{"formula": "MnIr3", "sg": "I4/mmm", "case": "spins parallel", "xc": "WC", "magnetic moment [Bohr magnetons per atom]": 0.52}
{"formula": "WMo3N4", "sg": "C2/m", "case": "+2% [001] uniaxial strain", "xc": "SevenNet-0 (machine-learned potential)", "volume [Å³/atom]": 10.3}
{"formula": "SrPtCuZn", "sg": "R3m", "xc": "PET-OMat-S (machine-learned potential)", "remark": "without LO-TO splitting", "highest phonon wavenumber at q = 0 (without LO–TO splitting) [cm⁻¹]": 210}
{"formula": "Sb2B3N5", "sg": "I-4m2", "xc": "DFT-PBEsol", "lowest zone-center optical phonon frequency (negative if imaginary) [cm⁻¹]": -112.6}
{"formula": "V3Al", "sg": "Cmcm", "xc": "SOGGA", "electronic DOS in a window of about ±0.2 eV centered on the Fermi energy [states/eV per atom]": 0.750, "energy relative to the P63/mmc phase [meV per atom]": -99.16}
{"formula": "dicobalt boride (Co2B)", "sg": "I4/mcm", "case": "+0.5% [110] uniaxial strain", "experiment": "unstrained Co2B (I4/mcm): ordered moment = 0.81 μB (single crystal, for Co, magnetometry)", "xc": "hybrid DFT (HSE06)", "remark": "doubtful: the cells may differ in a second way, such as a distortion that only some of them made, so their differences needn't come from the stated change", "electronic DOS in a window of about ±0.2 eV centered on the Fermi energy [states/eV per atom]": 0.165, "spin polarization around the Fermi energy [%]": 3.81, "highest spin moment of any atom [μB]": 1.702, "E_strain [meV per atom]": -0.361, "uniaxial stress (tension positive) [GPa]": 1.879}
{"formula": "La6GeSb2", "sg": "Amm2", "xc": "r2SCAN+D3(BJ)", "volume [Å³/atom]": 31.3}
{"formula": "PbZn4Se5", "sg": "I-4m2", "xc": "hybrid DFT (HSE06)", "calculated band-gap energy [eV]": 1.70}
{"formula": "3R-Nb2CS2", "case": "+0.8% [11-20] uniaxial strain", "experiment": "unstrained Nb2CS2 (R-3m): volume = 15.76 Å³/atom (diffraction)", "xc": "rev-vdW-DF2", "volume [Å³/atom]": 15.8}
{"formula": "AgMnZnAsTe4", "sg": "I-4", "xc": "hybrid DFT (HSE06)", "magnetic moment [Bohr magnetons per atom]": 0.62}
{"formula": "Ti3Rh6Fe2Ni", "sg": "C2/m", "xc": "DFT-PBEsol", "electronic DOS in a window of about ±0.4 eV centered on the Fermi energy [states/eV per atom]": 1.009, "spin polarization around the Fermi energy [%]": -15.26, "highest spin moment of any atom [μB]": 2.285}
{"formula": "Hf5Ga2C3", "sg": "R-3m", "xc": "DFT (r2SCAN)", "lattice parameter a [Å]": 3.282, "length of lattice vector c [Å]": 49.63, "density ρ [g/cm3]": 11.49, "mean nearest-neighbour distance [Å]": 2.390, "shortest Hf–neighbor distance in the first coordination shell [Å]": 2.226, "distance from Hf to its farthest first-shell neighbor [Å]": 2.346}
{"formula": "silver indium selenide (AgInSe2)", "sg": "P42/m", "xc": "DFT (r2SCAN)", "elastic stiffness constant C13 [GPa]": 3.39, "elastic stiffness constant C33 [GPa]": 41.10, "elastic stiffness constant C44 [GPa]": 0.84, "Poisson's ratio (Voigt–Reuss–Hill average)": 0.330}
{"formula": "HfWTi3C5", "sg": "R3m", "case": "under 2 GPa", "xc": "vdW-DF2", "electronic DOS in a window of about ±0.2 eV centered on the Fermi energy [states/eV per atom]": 0.263}
{"formula": "Ba2GaO3Br", "sg": "P4/nmm", "xc": "DFT (LDA)", "hole conductivity effective mass (directional harmonic mean) [m₀]": 1.697}
{"formula": "Nb3Si5C6Ge2", "sg": "P3m1", "xc": "hybrid DFT (HSE06)", "electronic DOS in a window of about ±0.4 eV centered on the Fermi energy [states/eV per atom]": 0.239}
{"formula": "C38H52N2Te2", "sg": "P-1", "xc": "r2SCAN+D3(BJ)", "conduction-band effective mass [m₀]": 1.83}
{"formula": "In2HfBr2I4", "sg": "C2/m", "case": "-1.5% isotropic strain within the (100) plane", "xc": "DFT-PBEsol", "volume [Å³/atom]": 35.0}
{"formula": "BaCu2O2", "sg": "I41/amd", "case": "fixed SrCu2O2 cell", "xc": "vdW-DF3-opt2", "calculated band-gap energy [eV]": 1.33}
{"formula": "C2H7N3O2", "sg": "P-1", "case": "under 3 GPa", "xc": "HSE06+D3(BJ)", "calculated min. direct gap [eV]": 5.080, "hole conductivity effective mass (directional harmonic mean) [m₀]": 2.855}
{"formula": "CaGeF6", "sg": "P-31c", "xc": "hybrid DFT (HSE06)", "strong-absorption edge at α = 10 × 10⁴ cm⁻¹ [eV]": 9.519, "power reflection coefficient at 589 nm [%]": 2.574, "589 nm refractive index": 1.382, "k at 589 nm": 0.000, "193 nm refractive index": 1.444, "k at 193 nm": 0.000}
{"formula": "MgZn7S7Se", "sg": "P3m1", "case": "fixed CdZn7S7Se cell", "xc": "hybrid DFT (HSE06)", "strong-absorption edge at α = 10 × 10⁴ cm⁻¹ [eV]": 4.444, "power reflection coefficient at 589 nm [%]": 16.26, "589 nm refractive index": 2.352, "k at 589 nm": 0.000, "193 nm refractive index": 3.144, "k at 193 nm": 1.112}
{"formula": "WMn2Ge", "sg": "P4/mmm", "xc": "WC", "electronic DOS in a window of about ±0.2 eV centered on the Fermi energy [states/eV per atom]": 0.451, "mean carrier speed at the Fermi energy [10⁵ m/s]": 3.442}
{"formula": "Sr2WTiO6", "sg": "C2/m", "xc": "optB88-vdW", "remark": "doubtful: it includes the strain energy of another functional's geometry", "heat of formation [eV per atom]": -3.12}
{"formula": "selenium trioxide (SeO3)", "sg": "P-421c", "case": "under 4 GPa", "xc": "HSE06+D3(BJ)", "calculated min. direct gap [eV]": 4.286}
{"formula": "BiAlCl6", "sg": "R-3", "xc": "DFT (r2SCAN)", "B0 [GPa]": 31}
{"formula": "HfMoWN3", "sg": "Imm2", "case": "at 5 GPa", "xc": "DFT-PBEsol", "calculated band-gap energy [eV]": 0.00}
{"formula": "IrNi4Ag", "sg": "P3m1", "xc": "optB86b-vdW", "electronic DOS in a window of about ±0.2 eV centered on the Fermi energy [states/eV per atom]": 1.653, "spin polarization around the Fermi energy [%]": -61.89, "highest spin moment of any atom [μB]": 0.675}
{"formula": "LuWF6", "sg": "Fm-3m", "xc": "PET-MAD-S 1.6 (machine-learned potential)", "remark": "without LO-TO splitting", "highest phonon wavenumber at q = 0 (without LO–TO splitting) [cm⁻¹]": 597}
{"formula": "VWMoMn", "sg": "P42/mmc", "case": "+0.5% [001] uniaxial strain", "xc": "DFT (r2SCAN)", "average lateral strain [%]": -0.118}
{"formula": "SrTaCl7", "sg": "P21/m", "xc": "DFT (r2SCAN)", "avg. 1NN shell distance (Cl site) [Å]": 2.464}
{"formula": "MnOsSi2", "sg": "P21", "xc": "DFT-PBEsol", "shortest Os–neighbor distance in the first coordination shell [Å]": 2.370, "distance from Os to its farthest first-shell neighbor [Å]": 2.866}